Computed values

hexagonal YAlO3 (P63/mmc) by TPSS -> V/N 11.9 Å³ per atom [expt.: volume = 12.34 Å³/atom (diffraction)]
Cu2ZnSnO4 (P4mm) by rev-vdW-DF2 -> V/N 14.5 Å³ per atom
La$_2$YScO$_6$ (P3m1) by r²SCAN -> V/N 14.4 Å³ per atom
Ag$_2$CuAl (Cm), Cm site ordering, fraction of unlike pairs = 100% by GGA-PBEsol -> V/N 14.8 Å³ per atom
Na3CuI4 (R-3m) by PET-MAD-S 1.6 (machine-learned potential) -> V/N 30.1 Å³ per atom
SrPbTi$_2$O$_6$ (P4/mmm) by RPBE -> V/N 12.7 Å³ per atom
Nb$_2$FeNiS$_2$ (Pm) by GGA-PBE (remark: doubtful) -> V/N 14.8 Å³ per atom
rock-salt lithium hydride, biaxial ε$_∥$ = -2%, (111) plane by GGA-PBE -> V/N 7.8 Å³ per atom [expt.: unstrained LiH (Fm-3m): volume = 8.16 Å³/atom (diffraction)]